First-principles data

## ZrGaGe in Cmcm
r²SCAN results
heat of formation: -0.56 eV atom⁻¹

## GdY$_{7}$Si$_{8}$O$_{28}$ in P1
r²SCAN results
heat of formation: -3.49 eV atom⁻¹

## HoErOs$_{2}$B$_{4}$ in P2$_{1}$/m, (100) slab
r2SCAN+rVV10 results
γ$_{surf}$: 2.79 J m-2

## Ba8Nb7O24 in P3m1, (0001) surface
r²SCAN results
γ$_{surf}$: 0.51 J m-2

## SmBe$_{2}$Si$_{2}$ in I4/mmm
r²SCAN results
remark: 4f levels left out
calculated band gap: 0.00 eV

## potassium metaarsenate (KAsO$_{3}$) in P-1
r²SCAN results
atomic volume: 17.6 Å3/atom
measured: KAsO3 (P21/c): volume = 17.39 Å³/atom (300 K, diffraction)

## tristrontium aluminate (Sr$_{3}$Al$_{2}$O$_{6}$) in I4/mmm
r²SCAN results
vertical energy gap from the conduction band edge to the next band up: 1.79 eV
minimum energy spacing between the highest and second-highest valence bands near the band edge: 0.07 eV
hole effective mass in the lightest direction: 0.77 m_0
abs(E$_{v}$↑ − E$_{v}$↓): 0.00 eV
VB1–VB2 splitting at the VBM: 0.11 eV

## W$_{3}$Mo$_{3}$Ga$_{2}$ in P4mm
r²SCAN results
atomic volume: 15.5 Å3/atom

## HgZr$_{4}$N$_{3}$ in P6$_{3}$/mmc
GGA-PBEsol results
calculated band gap: 0.00 eV

## NdSc(BO3)2 in R-3
r²SCAN results
static dielectric constant κ: 16.4

## Ga3Al2O6(AsO4) in C2/m
r2SCAN+rVV10 results
calculated E$_{g}$^dir: 3.75 eV

## ZrVNi$_{4}$ in F-43m, (311) slab
r²SCAN results
γ$_{surf}$: 2.40 J m-2